{"compound": "SrYbBe4N4", "space_group": "I422", "method": "HSE06", "calculated least direct gap [eV]": 1.64, "calculated band gap with spin-orbit coupling [eV]": 0.98, "density [g/cm³]": 5.22}
{"compound": "LiCuZnGeS4", "space_group": "I-4", "method": "HSE06", "calculated least direct gap [eV]": 2.69, "calculated band gap with spin-orbit coupling [eV]": 2.69, "density [g/cm³]": 3.61, "energy above competing phases [meV/atom]": 8}
{"compound": "Ag2Te3O8", "space_group": "P21/c", "method": "HSE06", "calculated least direct gap [eV]": 2.71, "calculated band gap with spin-orbit coupling [eV]": 2.69}
{"compound": "Ni3CoO4", "space_group": "R-3m", "method": "r2SCAN+U", "calculated least direct gap [eV]": 3.29}
{"compound": "In3Ga2As5", "space_group": "R3m", "method": "HSE06", "calculated least direct gap [eV]": 0.41, "calculated band gap with spin-orbit coupling [eV]": 0.29}
{"compound": "beryllium monosulfide (BeS)", "space_group": "R3m", "method": "HSE06", "calculated least direct gap [eV]": 5.90}
{"compound": "NaBa3Cu2Se3F3", "space_group": "Pmmn", "method": "HSE06", "calculated least direct gap [eV]": 2.70, "calculated band gap with spin-orbit coupling [eV]": 2.66, "density [g/cm³]": 5.41, "energy above competing phases [meV/atom]": 35}
{"compound": "Gd7Ti5O20", "space_group": "Pm", "method": "HSE06", "calculated least direct gap [eV]": 2.43, "calculated band gap with spin-orbit coupling [eV]": 2.42}
{"compound": "Ge2TeSe", "space_group": "R3m", "method": "HSEsol", "calculated least direct gap [eV]": 1.00, "calculated band gap with spin-orbit coupling [eV]": 0.28, "density [g/cm³]": 5.64, "energy above competing phases [meV/atom]": 14}
{"compound": "Cu2InAlSe3S", "space_group": "P1", "method": "HSE06", "calculated least direct gap [eV]": 1.60, "calculated band gap with spin-orbit coupling [eV]": 1.55}
{"compound": "NaYMnWO6", "space_group": "Pc", "method": "HSE06", "calculated least direct gap [eV]": 3.29, "density [g/cm³]": 6.28, "energy above competing phases [meV/atom]": 38}
{"compound": "InAlCl4", "space_group": "P21/c", "method": "HSE06", "calculated least direct gap [eV]": 5.01, "calculated band gap with spin-orbit coupling [eV]": 4.94}
{"compound": "HoPaO4", "space_group": "I41/amd", "method": "HSE06", "remark": "4f levels left out", "calculated least direct gap [eV]": 4.77}
{"compound": "Ca3UO4(CO3)2", "space_group": "C2/c", "method": "HSE06", "calculated least direct gap [eV]": 3.92, "density [g/cm³]": 4.57, "energy above competing phases [meV/atom]": 26}
{"compound": "Rb2LiGe3As", "space_group": "P213", "method": "HSE06", "calculated least direct gap [eV]": 2.16, "calculated band gap with spin-orbit coupling [eV]": 2.07, "density [g/cm³]": 3.71, "energy above competing phases [meV/atom]": 47}
{"compound": "Lu2HfSnS6", "space_group": "Fdd2", "method": "HSE06", "calculated least direct gap [eV]": 2.06}
{"compound": "NaLa2AuO6", "space_group": "P21/c", "method": "HSEsol", "calculated least direct gap [eV]": 3.72, "calculated band gap with spin-orbit coupling [eV]": 3.68, "density [g/cm³]": 7.49, "energy above competing phases [meV/atom]": 52}
{"compound": "LuIn3O6", "space_group": "Ia-3", "method": "HSE06", "calculated least direct gap [eV]": 3.23, "calculated band gap with spin-orbit coupling [eV]": 3.17}
{"compound": "Ba4MgHf3O11", "space_group": "Pmmm", "method": "HSE06", "calculated least direct gap [eV]": 3.42}
{"compound": "CdZnSn2N4", "space_group": "Pmn21", "method": "HSE06", "calculated least direct gap [eV]": 0.85, "calculated band gap with spin-orbit coupling [eV]": 0.85}
{"compound": "LiYO2", "space_group": "P63/mmc", "method": "HSE06", "calculated least direct gap [eV]": 4.89, "calculated band gap with spin-orbit coupling [eV]": 4.86, "density [g/cm³]": 3.56, "energy above competing phases [meV/atom]": 100, "experiment": "LiYO2 (phase not stated): density = 4.12 g/cm³"}
{"compound": "K2SbAs", "space_group": "P21/c", "method": "HSE06", "calculated least direct gap [eV]": 1.32, "calculated band gap with spin-orbit coupling [eV]": 1.27}
{"compound": "Bi2TeO6", "space_group": "P42/mnm", "method": "HSE06", "calculated least direct gap [eV]": 2.74, "calculated band gap with spin-orbit coupling [eV]": 2.32}
{"compound": "SrSi6N8", "space_group": "Imm2", "method": "HSE06", "calculated least direct gap [eV]": 4.87, "calculated band gap with spin-orbit coupling [eV]": 4.46, "experiment": "band gap = 3.6 eV (powder, diffuse reflectance edge)"}
{"compound": "Sr3SiO5", "space_group": "P4/ncc", "method": "HSE06", "calculated least direct gap [eV]": 5.51, "density [g/cm³]": 4.63, "energy above competing phases [meV/atom]": 6}
{"compound": "Zn3BeO4", "space_group": "Pmn21", "method": "HSE06", "calculated least direct gap [eV]": 3.49}
{"compound": "Mo2OsAs7", "space_group": "I4/mmm", "method": "HSE06", "calculated least direct gap [eV]": 1.19}
{"compound": "Li2LaAlTe4", "space_group": "I-42m", "method": "HSE06", "calculated least direct gap [eV]": 1.68, "calculated band gap with spin-orbit coupling [eV]": 1.59}
{"compound": "CaAgSnSbO6", "space_group": "R-3", "method": "HSE06", "calculated least direct gap [eV]": 2.61}
{"compound": "AgSbTeO6", "space_group": "P312", "method": "HSE06", "calculated least direct gap [eV]": 2.50}
{"compound": "orthorhombic BeSiN2", "space_group": "Pna21", "method": "HSE06", "calculated least direct gap [eV]": 6.67}
{"compound": "Lu2Ni2O7", "space_group": "Fd-3m", "method": "r2SCANh", "calculated least direct gap [eV]": 1.74, "density [g/cm³]": 8.54, "energy above competing phases [meV/atom]": 41}